Simulation summary

Sn substituting for Sc (site 2 of 3) in Sc3InN4 (space group Pmmn) (1 in 12) was studied in DFT (r2SCAN), where its calculated largest gap near E_F equals 1.052 eV and its calculated energy gap between occupied and unoccupied states equals 0.000 eV.
A neutral Re vacancy in a sheet of ReOF2 (32-atom cell) was studied in hybrid DFT (HSE06), where its calculated largest gap near E_F equals 0.444 eV.
Within hybrid DFT (HSE06), MgZrTa2O8 (space group P2) is found to have a calculated largest gap near E_F of 5.452 eV and a calculated energy gap between occupied and unoccupied states of 5.452 eV.
Antimony replacing niobium in a sheet of niobium oxide dibromide (substituted fraction x = 1/8) was studied in DFT-PBEsol, where its calculated largest gap near E_F equals 0.488 eV and its calculated energy gap between occupied and unoccupied states equals 0.488 eV.
Within hybrid DFT (HSE06), aluminum replacing cadmium in Rb2CdSbH (space group P21/m) (substituted fraction x = 1/6) is found to have a calculated largest gap near E_F of 1.048 eV, a calculated energy gap between occupied and unoccupied states of 1.048 eV, a net magnetic moment of the simulation cell (spin only) of 1 μ_B and a maximum local spin moment of 0.045 μ_B.
Within DFT-PBEsol, Na2HSI (space group P21/m) is found to have a calculated largest gap near E_F of 3.391 eV and a calculated energy gap between occupied and unoccupied states of 3.391 eV.
Within HISS, the neutral hydrogen interstitial in CuZrBr6 (space group C2) (32 atoms per supercell) is found to have a calculated largest gap near E_F of 1.633 eV, a net magnetic moment of the simulation cell (spin only) of 3 μ_B and a maximum local spin moment of 0.598 μ_B.
Within DD-RSH-CAM, indium replacing aluminum (site 3 of 4) in GaAl4P2As3 (space group Cm) (substituted fraction x = 1/12) is found to have a calculated largest gap near E_F of 2.265 eV and a calculated energy gap between occupied and unoccupied states of 2.265 eV.
Within DD-r²SCANH, tin replacing carbon (site 2 of 2) in 4H-silicon carbide (substituted fraction x = 1/36) is found to have a calculated largest gap near E_F of 2.047 eV and a calculated energy gap between occupied and unoccupied states of 2.047 eV. As measured, undoped SiC (4H polytype, P63mc) has a band gap of 3.26 eV.
Cd2HgSeTe2 (space group Cmc21) was studied in DFT (r2SCAN), where its calculated largest gap near E_F equals 0.574 eV and its calculated energy gap between occupied and unoccupied states equals 0.574 eV.
A neutral F interstitial in Ca4GeSe5 (space group I4) (30-atom cell) was studied in HSEsol, where its calculated largest gap near E_F equals 1.811 eV, its calculated energy gap between occupied and unoccupied states equals 0.580 eV, its net magnetic moment of the simulation cell (spin only) equals 1 μ_B and its maximum local spin moment equals 0.170 μ_B.
Gold replacing gallium in chalcopyrite silver gallium selenide (space group I-42d) (substituted fraction x = 1/8) was studied in TM (remark: doubtful: the moment doesn't fit the electron count, so bands are partly filled on this k-mesh), where its calculated largest gap near E_F equals 0.403 eV and its calculated energy gap between occupied and unoccupied states equals 0.000 eV. Measurements on undoped AgGaSe2 (I-42d) find a band gap of 1.83 eV (polycrystal, 10 K, photoluminescence).
Within DFT-PBEsol, copper replacing calcium in fluorite calcium fluoride (substituted fraction x = 1/8) (remark: doubtful) is found to have a calculated largest gap near E_F of 4.169 eV. Experimentally, undoped CaF2 (Fm-3m) has a band gap of 12.0 eV.
Sulfur replacing oxygen (site 1 of 4) in CaZn7O8 (space group P3m1) (6.25% S doping) was studied in hybrid DFT (HSE06), where its calculated largest gap near E_F equals 2.358 eV and its calculated energy gap between occupied and unoccupied states equals 2.358 eV.
Within DFT (r2SCAN), chlorine replacing sulfur (site 1 of 2) in ordered CdS0.6Se0.4 (space group Immm) (substituted fraction x = 1/9) is found to have a calculated largest gap near E_F of 0.350 eV and a calculated energy gap between occupied and unoccupied states of 0.000 eV.
Within hybrid DFT (HSE06), YScAl2N4 (space group P2/m) is found to have a calculated largest gap near E_F of 1.749 eV and a calculated energy gap between occupied and unoccupied states of 1.749 eV.
Within hybrid DFT (HSE06), S substituting for O (site 2 of 7) in Pb4Zr3TiO12 (space group Cm) (8.33% S) is found to have a calculated largest gap near E_F of 3.281 eV and a calculated energy gap between occupied and unoccupied states of 3.281 eV.
Within hybrid DFT (HSE06), a neutral O vacancy (site 2 of 4) in MgHfTi2O7 (space group C2) (33-atom cell) is found to have a calculated largest gap near E_F of 3.593 eV and a calculated energy gap between occupied and unoccupied states of 1.954 eV.
Lithium replacing magnesium (site 3 of 3) in ordered Mg0.75Zn0.25O (space group C2/m) (substituted fraction x = 1/12) was studied in hybrid DFT (HSE06), where its calculated largest gap near E_F equals 3.193 eV, its calculated energy gap between occupied and unoccupied states equals 0.752 eV, its net magnetic moment of the simulation cell (spin only) equals 1 μ_B and its maximum local spin moment equals 0.508 μ_B.
Within PBE0, Cl substituting for F (site 2 of 3) in Na3NiF6 (space group P21/c) (1 in 24) is found to have a calculated largest gap near E_F of 3.710 eV, a calculated energy gap between occupied and unoccupied states of 3.710 eV, a net magnetic moment of the simulation cell (spin only) of 4 μ_B and a maximum local spin moment of 0.883 μ_B.
Lead replacing antimony (site 4 of 5) in BeSb2 (space group C2/c) (3.12% Pb doping) was studied in hybrid DFT (HSE06) (remark: doubtful), where its calculated largest gap near E_F equals 0.399 eV and its calculated energy gap between occupied and unoccupied states equals 0.000 eV.
Within hybrid DFT (HSE06), a neutral O interstitial in In2AsSb (space group Pmc21) (32-atom cell) is found to have a calculated largest gap near E_F of 0.281 eV and a calculated energy gap between occupied and unoccupied states of 0.281 eV. As measured, InAs0.50Sb0.50 (alloy, zinc blende, F-43m) has a band gap of 0.11 eV (film, 5 K, magneto-infrared transmission).
A neutral missing cadmium atom in MgCdZn2O4 (space group I-42m) (32 atoms per supercell) was studied in vdW-DF-cx+U (remark: doubtful: the cell, or its vacuum, may be too small for this result), where its calculated largest gap near E_F equals 0.887 eV and its calculated energy gap between occupied and unoccupied states equals 0.490 eV.
The neutral boron interstitial in silica (space group P1) (24 atoms per supercell) was studied in HISS, where its calculated largest gap near E_F equals 3.743 eV, its calculated energy gap between occupied and unoccupied states equals 3.505 eV, its net magnetic moment of the simulation cell (spin only) equals 1 μ_B and its maximum local spin moment equals 0.172 μ_B. Measurements on undoped SiO2 (quartz, P3121) find a band gap of 9.0 eV (approximate).
Within hybrid DFT (HSE06), bismuth replacing selenium in Hg3Se2Cl2 (space group I213) (substituted fraction x = 1/8) is found to have a calculated largest gap near E_F of 0.866 eV, a calculated energy gap between occupied and unoccupied states of 0.654 eV, a net magnetic moment of the simulation cell (spin only) of 1 μ_B and a maximum local spin moment of 0.216 μ_B. In experiments on undoped Hg3Se2Cl2 (I213), the band gap is 3.2 eV (diffuse reflectance).
Tungsten replacing gallium in zincblende gallium antimonide (space group F-43m) (substituted fraction x = 1/16) was studied in sX-LDA (remark: doubtful: the k-mesh, or the interpolation on it, may be too coarse), where its calculated largest gap near E_F equals 0.464 eV, its net magnetic moment of the simulation cell (spin only) equals 3 μ_B and its maximum local spin moment equals 1.816 μ_B. In experiments on undoped GaSb (F-43m), the band gap is 0.67 eV (298 K).
Within hybrid DFT (HSE06), a neutral missing arsenic atom (site 1 of 3) in ordered In0.8Ga0.2As (space group I-4m2) (30 atoms per supercell) is found to have a calculated largest gap near E_F of 0.659 eV and a calculated energy gap between occupied and unoccupied states of 0.000 eV. In experiments on In0.8Ga0.2As (alloy, zinc blende, F-43m), the band gap is 0.51 eV (film, 300 K, photoluminescence).
Within B3PW91, Ag2HgSiS2Se2 (space group Fmm2) is found to have a calculated largest gap near E_F of 1.375 eV and a calculated energy gap between occupied and unoccupied states of 1.375 eV.
Strontium replacing yttrium in thortveitite-type yttrium disilicate (substituted fraction x = 1/6) was studied in hybrid DFT (HSE06), where its calculated largest gap near E_F equals 5.812 eV, its calculated energy gap between occupied and unoccupied states equals 0.402 eV, its net magnetic moment of the simulation cell (spin only) equals 1 μ_B and its maximum local spin moment equals 0.292 μ_B.
Within DFT (r2SCAN), a neutral missing calcium atom (site 1 of 3) in Ca5CoO6 (space group C2/m) (36 atoms per supercell) is found to have a calculated largest gap near E_F of 0.539 eV and a calculated energy gap between occupied and unoccupied states of 0.000 eV.
rhombohedral barium titanate was studied in r²SCAN50, where its calculated largest gap near E_F equals 7.314 eV and its calculated energy gap between occupied and unoccupied states equals 7.314 eV. As measured, BaTiO3 (P4mm) has a band gap of 3.3 eV (n-type).
Sb substituting for Sn (next to 3 Ge and 1 Sn) in Sn3Ge5Si4 (space group Cm) (1 in 9) was studied in hybrid DFT (HSE06), where its calculated largest gap near E_F equals 0.219 eV and its calculated energy gap between occupied and unoccupied states equals 0.000 eV.